Simulation summary

At the LDA level, Ni₃Cu₃In₂ (space group R3m) (at a pressure of 3 GPa) shows a density of states within about 0.2 eV of the Fermi energy of 0.508 states/eV per atom.

At the PBEsol level, Pb3ZnTe4 (space group R-3m) shows a theoretical density of 8.155 g/cc, a mean NN distance of 3.090 Å, an a of 4.400 Å, a length of lattice vector c of 43.63 Å and a Te-site bond length averaged over the 6 nearest neighbours of 3.128 Å.

According to WC, ZrTi₃Si₄ (space group Pmmm) has a density of states within about 0.2 eV of the Fermi energy of 0.576 states/eV per atom.

In the lab, unstrained CdSe (zincblende, F-43m) shows a zone-centre TO phonon of 169 cm⁻¹ (300 K). At the PBEsol level, zinc blende CdSe (+1.5% equibiaxial strain in (111), other strain components zero) (remark: without LO-TO splitting) shows a highest-frequency Γ mode without LO–TO splitting of 160 cm-1.

According to LDA, a sheet of BiInBr₆ (in-plane strain: +2.4%, biaxial) has a calculated minimum direct band gap of 2.976 eV.

According to PBEsol, cubic PbZrO₃ (space group Pm-3m) (initial space group: Pm-3m) has a formation energy of -2.48 eV/atom.

At the PBE+U level, Be₂CoO₃F (space group R-3c) shows a formation energy of -2.41 eV/atom.

According to LAK, Zn2CdPb (space group F-43m) (remark: doubtful) has a density of states within about 0.2 eV of the Fermi energy of 0.419 states/eV per atom.

According to PET-OMat-S (machine-learned potential), InAlN₂ (space group P3m1) (P3m1-type order, 50% pairs of dissimilar atoms) has an energy measured from that of the P3m1 ordering with an unlike-pair fraction of 25% of 0.332 meV per atom.

At the MEAM (force field) level, CoNi2Al3 (space group P4/mmm) (+2.25% shear strain between [100] and [001]) (remark: doubtful: it relaxed to a cell whose proportions differ from the given one's by over 8%) shows a total energy per atom referenced to zero strain of 2.267 meV per atom and a shearing stress (τ) of 2.707 GPa.

At the PET-MAD-S 1.6 (machine-learned potential) level, Zn3STe2 (space group I4/mmm) (remark: without LO-TO splitting) shows a highest-frequency Γ mode without LO–TO splitting of 296 cm-1.

According to PBE, B2 CoAl has a V/N of 11.6 Å3/atom.

Experimentally, unstrained In2O3 (cubic bixbyite, Ia-3) has a band gap of 2.7 eV (single crystal, photoemission). At the r2SCAN+D3(BJ)-ATM level, Rh2O3(III)-type In₂O₃ (sheared by +2.25% between the [100] and [001] axes) shows a calculated minimum direct band gap of 1.733 eV.

At the LDA level, ScInAlN₃ (space group I4mm) (+1% uniaxial strain parallel to [110]) shows a calculated minimum direct band gap of 0.851 eV.

When TaB2 (P6/mmm) is measured, the bulk modulus is 336.3 GPa (AlB2-type hexagonal, powder, equation of state from high-pressure X-ray diffraction). According to PBEsol, AlB2-type TaB₂ (space group P6/mmm) has a compression modulus of 320 GPa.

According to rev-vdW-DF2, MnVO₃ (space group R3c) (remark: doubtful: it includes the strain energy of another functional's geometry) has a formation energy of -2.10 eV/atom.

According to rSCAN, CuGe2Zn3O6 (space group P4mm) has a calculated energy band gap of 0.00 eV.

Measurements on Bi2O2Se (I4/mmm) find a volume of 18.49 Å³/atom (diffraction). According to PET-OMAD-S (machine-learned potential), Bi₂O₂Se (space group I4/mmm) has a V/N of 18.2 Å3/atom.

According to r2SCAN, Ti₃VC₂N₂ (space group R3m) ((0001)-plane biaxial strain: -3%) has a density of states within about 0.2 eV of the Fermi energy of 0.392 states/eV per atom, a total energy per atom referenced to zero strain of 35.43 meV per atom and an average in-plane normal stress (+ tensile, − compressive) of -20.17 GPa.

Measurements on HfTiO4 (orthorhombic, Pbcn) find an optical gap of 3.42 eV (nanostructure, nanocrystalline sputtered film, allowed indirect transition, optical transmission). At the HSEsol level, HfTiO₄ (space group I-4m2) (sheared by +2.25% between the [110] and [001] axes) (remark: doubtful: the cells may differ in a second way, such as a distortion that only some of them made, so their differences needn't come from the stated change) shows a calculated energy band gap of 3.99 eV.

At the SevenNet-l3i5 (machine-learned potential) level, antiperovskite Sr₃PbO shows a formation energy of -1.45 eV/atom.

According to PBE, MnFe2PtGe2 (space group P3m1) (on the lattice of MnFe2NiGe2) has a magnetization M of 0.86 μB/atom.

At the MACE-MPA-0 (machine-learned potential) level, PbSb (space group P4/mmm) shows a V/N of 32.3 Å3/atom.

At the PBE level, PbZn₂PBi (space group P4mm) shows a calculated energy band gap of 0.00 eV.